Calculated properties

r2SCAN+rVV10 gives AlB2-type yttrium diboride an energy of formation of -0.66 eV per atom. revTPSS predicts that hexagonal Pt1 Rh1 Ti1 (P63/mmc) has an energy of formation of -0.78 eV per atom. hybrid DFT (HSE06) predicts that orthorhombic Al4 Ru1 Ti1 (Cmmm) has a computed band gap of 0.00 eV. DD-PBE0+SOC predicts that tetragonal silver aluminum diselenide (P42/m) has a computed band gap of 3.96 eV. Experimentally, AgAlSe2 (chalcopyrite, I-42d) has a band gap of 2.55 eV. PET-MAD-S 1.6 (machine-learned potential) gives trigonal Ca1 S3 Sn2 (P-3m1) (remark: without LO-TO splitting) a top optical phonon of 268 cm⁻¹. r2SCAN+D3(BJ) predicts that orthorhombic Sn1 Zr3 (Pmmn) has a volume of 22.0 Å³ per atom. Experimentally, Sn1 Zr3 (Pm-3n) has a volume of 22.31 Å³/atom (diffraction). DFT-PBEsol gives SrZn2SnSi (I4mm) (on the lattice of SrZn2GaSi) a resistivity times mean free path, ρλ (along c) of 26.79 10⁻¹⁶ Ω m². DFT (r2SCAN) gives LaAu2AgAl2 (P-3m1) a volume of 20.5 Å³ per atom. DFT-PBEsol gives monoclinic Ag1 Ga1 S3 Zn1 (Cm) (remark: doubtful) a static permittivity of 10.0. DFT-PBEsol predicts that RbAgH3 (I4/mmm) (on the lattice of KAgH3) has a mean distance to the nearest neighbour of 1.936 Å and a mean distance from the Rb site to its 12 nearest neighbours of 2.839 Å. DFT-PBEsol predicts that orthorhombic Cu5 Rh1 (Cmmm) has a computed band gap of 0.00 eV. hybrid DFT (HSE06) gives CoNi2Ga (P4/mmm) a net moment of 0.71 μB per atom.